With TPSS, we obtain for CsKBa2Sb2 [#164] (1/1 superlattice) a hole mass (harmonic mean over directions) of 0.174 m_e.
With MACE-MPA-0 (machine-learned potential), we obtain for In2SbAs [#129] (2/2 superlattice) a shear modulus (Hill average) of 16.83 GPa, a Young's modulus (Hill average) of 45.54 GPa and a Poisson's ratio (Hill average) of 0.353.
Calculations on Ba2Sr3Pt [#71] with MACE-MPA-0 (machine-learned potential) yield an energy of formation of -0.35 eV per atom.
Calculations on LuScH2Br4 [#164] (2/2 superlattice) with rev-vdW-DF2 yield a mean electron mass of 4.00 electron masses.
With DFT-HSE06, we obtain for CdI2-type germanium diiodide a calculated band gap of 2.59 eV. As measured, GeI2 (P-3m1) has a band gap of 2.59 eV (optical measurement).
With AM05, we obtain for ScNi4Au [#216] a density of states within about 0.4 eV of the Fermi level of 1.151 states/eV per atom.
With DFT-r2SCAN, we obtain for ZrTiNi2Pd2 [#65] (1/1 superlattice) a volume of 14.9 Å³ per atom.
Calculations on BaPdAgBiSb [#129] (1/1 superlattice) with v2-sregTM yield a calculated band gap of 0.00 eV.